DFT results

compound & space group & system & functional & remark & result & measured \\
\hline
In6WO12 & R-3 & - & MACE-MPA-0+D3(BJ) (machine-learned potential) & - & average volume per atom 13 Å3/atom & volume = 12.19 Å³/atom (diffraction) \\
In7SnSb6As2 & Fmm2, No. 42 & small pair separation & PET-OMat-S (machine-learned potential) & - & E(pair) − E(isolated defects) 0.182 eV & - \\
Y2C2IBr & - & Se substitutional on Br (Se(Br)) in a sheet, substitution level 1/4 & DFT (PBE) & - & N(E) within ~0.4 eV of E_F 0.252 states/eV per atom & - \\
wurtzite InAs(10-10) & - & slab thickness = 14.9 Å & LAK & - & computed lowest direct bandgap 0.991 eV & InAs (wurtzite, P63mc): band gap = 0.44 eV (nanostructure, 300 K, polarized photocurrent spectroscopy) \\
CsRbGa2S4 & C2, No. 5 & neutral missing Rb atom (V(Rb)), 32-atom supercell, elemental reference states & MACE-MPA-0 (machine-learned potential) & - & formation energy E_f 2.4 eV & - \\
In2Al3N5 & R-3m, No. 166 & neutral missing N atom (V(N)) (site 3 of 3), 40-atom supercell, elemental reference states & DFT-LDA & doubtful: it includes the strain energy of another functional's geometry & formation energy E_f 5.2 eV & - \\
SiC(10-10) & P63/mmc, No. 194 & slab thickness = 12.4 Å & DFT (PBEsol) & - & N(E) within ~0.2 eV of E_F 0.351 states/eV per atom & - \\
PdAs2 & I4/mmm, No. 139 & - & TPSS & - & N(E) within ~0.4 eV of E_F 0.405 states/eV per atom & - \\